Computed values

crystal	symmetry	case	theory	remark	result	lab value
NbRh3	Pm-3m	-1% biaxial strain in the (111) plane	MS0	-	mean density of states in a window of roughly ±0.2 eV centred on EF 0.420 states/eV per atom; Fermi velocity averaged over the Fermi surface 5.992 10⁵ m/s; E_strain 6.287 meV/atom; half-trace of the in-plane stress tensor (compression negative) -6.808 GPa	-
Zn2GeSiBiSb3	P1	-	BEEF-vdW	-	mean density of states in a window of roughly ±0.2 eV centred on EF 0.034 states/eV per atom	-
tetragonal Ti3Sn	I4/mmm, #139	-	DFT-PBEsol	-	mean density of states in a window of roughly ±0.2 eV centred on EF 1.113 states/eV per atom; Fermi velocity averaged over the Fermi surface 2.419 10⁵ m/s; unscreened plasma energy averaged over polarisation directions 3.367 eV; Drude plasma frequency for light polarized in the basal plane 3.540 eV; ρ0λ averaged over transport directions 12.74 10⁻¹⁶ Ω m²; ρ0λ within the basal plane 12.37 10⁻¹⁶ Ω m²	-
MgSn3S2Se2	R3m	-	DFT-PBEsol	-	mean density of states in a window of roughly ±0.2 eV centred on EF 0.037 states/eV per atom	-
rhombohedral NiAlO3	R-3, #148	-	DFT (LDA)	-	mean density of states in a window of roughly ±0.2 eV centred on EF 0.515 states/eV per atom; spin polarization P close to the Fermi level 98.48 %; largest atomic spin magnetic moment 0.724 μB	-
orthorhombic Sc2TiN3	Immm, #71	keeping the Sc2ZrN3 lattice	DFT-HSE06	-	mean density of states in a window of roughly ±0.2 eV centred on EF 0.215 states/eV per atom	-
monoclinic MoTiSiGe3	C2, #5	-	DFT-PBEsol	-	mean density of states in a window of roughly ±0.2 eV centred on EF 0.499 states/eV per atom; polycrystalline shear modulus in the Voigt-Reuss-Hill approximation 97.79 GPa; Young's modulus (Voigt–Reuss–Hill average) 242.5 GPa; unscreened plasma energy averaged over polarisation directions 3.443 eV; ρ0λ averaged over transport directions 16.52 10⁻¹⁶ Ω m²; ν_VRH 0.240	-
tetragonal MnCo2Ga3	P4/mmm, #123	(110)-plane biaxial strain: -3.6%	DFT-r2SCAN	-	mean density of states in a window of roughly ±0.2 eV centred on EF 0.361 states/eV per atom; spin polarization P close to the Fermi level -14.29 %; largest atomic spin magnetic moment 3.043 μB; E_strain 29.24 meV/atom; half-trace of the in-plane stress tensor (compression negative) -11.40 GPa	-
rhombohedral ZrTaC	R3m, #160	keeping the TiTaC lattice	SCAN	-	mean density of states in a window of roughly ±0.2 eV centred on EF 0.561 states/eV per atom; Fermi velocity averaged over the Fermi surface 4.543 10⁵ m/s	-
Mn2AlB2 MAB phase	Cmmm	+2% uniaxial strain along [100], other dimensions held	DFT-PBEsol	-	mean density of states in a window of roughly ±0.2 eV centred on EF 0.548 states/eV per atom; spin polarization P close to the Fermi level 23.16 %; largest atomic spin magnetic moment 0.386 μB; E_strain 5.052 meV/atom; tension-positive uniaxial stress 8.981 GPa	unstrained Mn2AlB2 (Cmmm): ordered moment = 0.71 μB (for Mn, 1.6 K, neutron powder diffraction)
hexagonal Ti6AuTe2	P-62m, #189	-	DFT-PBEsol	doubtful: the average over energy may be far from the value at the Fermi level itself, and can even change the other way	mean density of states in a window of roughly ±0.2 eV centred on EF 0.843 states/eV per atom	-
Ti4N3	Cmmm	-2.25% uniaxial strain along [010], other dimensions held	DFT-HSE06	-	mean density of states in a window of roughly ±0.2 eV centred on EF 0.369 states/eV per atom; E_strain 7.740 meV/atom; tension-positive uniaxial stress -10.75 GPa	-
trigonal TiNbAlC	P-3m1, #164	-	DFT-PBEsol	-	mean density of states in a window of roughly ±0.2 eV centred on EF 0.302 states/eV per atom; ΔE (vs. P-6m2 phase) 24.09 meV/atom	-
tetragonal CrZnAl2	I-4m2, #119	keeping the WZnAl2 lattice	PBEsol+SOC	-	mean density of states in a window of roughly ±0.2 eV centred on EF 0.332 states/eV per atom; largest atomic spin magnetic moment 0.000 μB	-
tetragonal WMoRu2	P4/mmm, #123	-	DFT-r2SCAN	-	mean density of states in a window of roughly ±0.2 eV centred on EF 0.988 states/eV per atom; Fermi velocity averaged over the Fermi surface 5.367 10⁵ m/s; polycrystalline shear modulus in the Voigt-Reuss-Hill approximation 121.1 GPa; Young's modulus (Voigt–Reuss–Hill average) 321.7 GPa; c11 524.5 GPa; c12 140.9 GPa	-
cubic ScAgZnAl	F-43m, #216	(001)-plane biaxial strain: +2%	DFT-r2SCAN	doubtful: the average over energy may be far from the value at the Fermi level itself, and can even change the other way	mean density of states in a window of roughly ±0.2 eV centred on EF 0.295 states/eV per atom	-